Calculated properties

RS-DDH run on tetragonal N₄PScZn₂ [No. 82] finished: calculated Eg = 3.5 eV
CAM-B3LYP run on rhombohedral Cu₂InO₄Sc [No. 166] finished: calculated Eg = 5.2 eV
DFT (LDA) run on TaW3Se8 [P-6m2], -2% uniaxial strain along [11-20] finished: calculated Eg = 0.0 eV
TPSS run on tetragonal O₉Pb₃Ti₂Zr [No. 123], 1.5 GPa finished: calculated Eg = 1.7 eV
optPBE-vdW run on orthorhombic Hg₂Mg₃Se₂Te₃ [No. 44] finished: calculated Eg = 0.5 eV
HISS run on monoclinic GaMg₂SiSr₂ [No. 11] finished: calculated Eg = 0.0 eV
B3PW91 run on monoclinic Cu₂GeSe₈SiTl₂ [No. 5] finished: calculated Eg = 1.5 eV
hybrid DFT (HSE06) run on hexagonal Al₃BCo₆Y₂ [No. 187] finished: calculated Eg = 0.0 eV
hybrid DFT (HSE06) run on tetragonal Ga₂NbV₂ [No. 127] finished: calculated Eg = 0.0 eV
HSE12s run on tetragonal Cu₅Si₄W [No. 123] finished: calculated Eg = 0.0 eV
WC run on Ta5Ga6 [Cmmm], at 10 GPa finished: calculated Eg = 0.0 eV
DFT (LDA) run on trigonal HfPt₂S₂Se₄ [No. 156] finished: calculated Eg = 0.2 eV
evGW@r2SCAN run on Cd6S2Se3Te [Cm], +1.6% biaxial strain in the (001) plane finished: calculated Eg = 1.3 eV
r2SCAN+D3(BJ) run on monoclinic C₄H₅ClN₂O₄ [No. 14], 6 GPa finished: calculated Eg = 3.6 eV
PBEsol0 run on hexagonal ordered W₀.₅Mo₀.₅S₂ [No. 187] finished: calculated Eg = 2.0 eV; vs measured: W0.5Mo0.5S2 (alloy, P63/mmc): band gap = 1.4 eV (photoluminescence at ambient conditions)
GW (G₀W₀@HSE06) run on orthorhombic Cu₂Se₄SiSr [No. 23] finished: calculated Eg = 1.4 eV
DFT (r2SCAN) run on monoclinic Ag₃Al₂CoCu₆ [No. 8], in the unit cell of Ru₃CoCu₆Al₂ finished: calculated Eg = 0.0 eV
vdW-DF run on cubic SeSi [No. 225] finished: calculated Eg = 0.0 eV
DFT (r2SCAN) run on TiMn2Pt [P4/mmm], spins parallel finished: calculated Eg = 0.0 eV
hybrid DFT (HSE06) run on orthorhombic AsO₁₆P₂SbSc₄ [No. 71], +2.4% [010] uniaxial strain finished: calculated Eg = 2.8 eV
hybrid DFT (HSE06) run on orthorhombic BaO₃Si [No. 19], (001) in-plane biaxial strain of +1.2% finished: calculated Eg = 6.3 eV
SCAN run on PdNi2B [Cmcm], +1% biaxial strain in the (001) plane, other dimensions held finished: calculated Eg = 0.0 eV
HSEsol run on cubic BiIn [No. 225] finished: calculated Eg = 0.0 eV
v2-sregTM run on Cu5Si [Amm2] finished: calculated Eg = 0.0 eV
DFT-PBEsol run on orthorhombic AgCuI₄Mg [No. 39] finished: calculated Eg = 1.8 eV
hybrid DFT (HSE06) run on trigonal AlInO₆W [No. 163], (112̄0) in-plane biaxial strain of -1.2% finished: calculated Eg = 4.0 eV
DFT (r2SCAN) run on orthorhombic As₂O₆Se [No. 68] (remark: doubtful: it relaxed to a cell whose proportions differ from the given one's by over 8%) finished: calculated Eg = 1.0 eV
WC run on tetragonal ordered Mg₀.₄Hg₀.₆Se [No. 119] finished: calculated Eg = 0.5 eV
DFT (r2SCAN) run on tetragonal BePb₂STe₂ [No. 139] finished: calculated Eg = 1.2 eV
hybrid DFT (HSE06) run on trigonal Ag₂Co₂In₃Sb₃ [No. 156] finished: calculated Eg = 0.0 eV
HSEsol run on rhombohedral AlCr₂O₆Sb [No. 146] finished: calculated Eg = 2.6 eV
r2SCAN+rVV10 run on cubic Ba₂O₆ScSr [No. 225], 4 GPa finished: calculated Eg = 0.0 eV